First-principles data

Cs₂MgH₄ in I4/mmm by r²SCAN0 -> calculated lowest direct bandgap 5.252 eV
Ba₂InSnAs in P2₁/m by HSE06 hybrid DFT -> calculated lowest direct bandgap 0.332 eV
W₂Mo₂Se₃Te₅ in Cm by GW (G0W0@r²SCAN) -> calculated lowest direct bandgap 1.465 eV
LaInHgTe₃ in Cmcm by BEEF-vdW -> calculated lowest direct bandgap 1.103 eV
C₁₀H₉IN₂O in P1̄ by MS-B86bl -> calculated lowest direct bandgap 3.281 eV
CsMgP in P4/nmm by r²SCAN+D4 -> calculated lowest direct bandgap 1.674 eV
Cu2HgGa2S5 in Cm by HSE06 hybrid DFT -> calculated lowest direct bandgap 1.178 eV
3R-MoS₂ in R3m, +2.25% shear strain between [11-20] and [0001] by rev-vdW-DF2 -> calculated lowest direct bandgap 1.722 eV
Mg₂Ni₃O₈ in C2/m by B3PW91 -> calculated lowest direct bandgap 2.910 eV
In2Ge2O7 in Fd-3m, +1.2% uniaxial strain along [110] by HSE06 hybrid DFT -> calculated lowest direct bandgap 3.139 eV, elastic strain energy 0.919 meV per atom, uniaxial stress (tension positive) 2.525 GPa; vs measured: unstrained In2Ge2O7 (C2/m): band gap = 4.43 eV
C₈H₈O₂Te₂ in P1̄ by HSE06+D3 -> calculated lowest direct bandgap 1.280 eV
CaAg₂Se₂ in P3̄m1 by HSE06 hybrid DFT -> calculated lowest direct bandgap 1.528 eV, hole effective mass (harmonic mean over directions) 0.603 mₑ
RbAsH4 in C2 by OFR2 -> calculated lowest direct bandgap 2.641 eV
AuAsS4 in C2/c by MS2 -> calculated lowest direct bandgap 1.335 eV
AgH₄C₂N₃Se₂ in P2₁/c by revPBE0 -> calculated lowest direct bandgap 3.921 eV
Ag₃AsO₃ in R3c, -0.75% biaxial strain in the (0001) plane by HSE06 hybrid DFT -> calculated lowest direct bandgap 3.156 eV
RhTeCl in C2/m by SCAN -> calculated lowest direct bandgap 1.089 eV; vs measured: band gap = 0.7 eV (295 K, transmission EELS excitation onset)
Ba2HfO4 in I4/mmm, at 15 GPa by revPBE0 -> calculated lowest direct bandgap 5.883 eV
C10H6In2F4N4 in C2/m by mBEEF -> calculated lowest direct bandgap 3.687 eV
In₅Ga₂As₇ in R3m by HSE06 hybrid DFT -> calculated lowest direct bandgap 0.366 eV
GaAl₄BP₆ in Cm, +2% uniaxial strain along [010] by evGW0@r²SCAN -> calculated lowest direct bandgap 2.043 eV
RbAlHf2O6 in P4/mmm by r2SCAN meta-GGA -> calculated lowest direct bandgap 3.184 eV
Ag₂SiO₃ in P2₁2₁2₁, +1.6% uniaxial strain along [010] by r²SCANh -> calculated lowest direct bandgap 1.824 eV
Al₇Sb₅As₂ in R3m by TPSSh -> calculated lowest direct bandgap 1.228 eV
In2S3 in R-3c, +0.5% uniaxial strain along [11-20] by AM05 -> calculated lowest direct bandgap 0.591 eV; vs measured: unstrained In2S3 (β, I41/amd): smallest direct gap = 2.03 eV (300 K, optical)
C10H14O4Pt in P-1, at 3 GPa by HSE06 hybrid DFT -> calculated lowest direct bandgap 3.375 eV
BaCaAg₂As₂ in P3̄m1, +1.5% uniaxial strain along [11-20], other dimensions held by GW (G0W0@HSE06) -> calculated lowest direct bandgap 0.402 eV
Zr4Rh4Sb3As in P-43m by HSE06 hybrid DFT -> calculated lowest direct bandgap 1.635 eV, hole effective mass (harmonic mean over directions) 0.360 mₑ
Na₃SF in Pm3̄m by DSH -> calculated lowest direct bandgap 4.935 eV, median optical transition energy 8.834 eV
Zr₂₇O₄₉ in P3m1, +1.6% biaxial strain in the (11-20) plane by r2SCAN meta-GGA (remark: doubtful: the gap is so narrow that the bands may be crossed or inverted) -> calculated lowest direct bandgap 0.415 eV
Au₂ZnSiS₃Se in Cm by r²SCANh -> calculated lowest direct bandgap 2.224 eV, median optical transition energy 5.892 eV
TiS₂, two-dimensional crystal by r2SCAN meta-GGA -> calculated lowest direct bandgap 0.667 eV